Calculated properties

DFT (PBE) gives CsCl-type CsAu [#221] (+1.2% [001] uniaxial strain) a calculated band gap of 1.07 eV. Experiment gives unstrained CsAu (Pm-3m) an optical gap of 2.6 eV (optical absorption).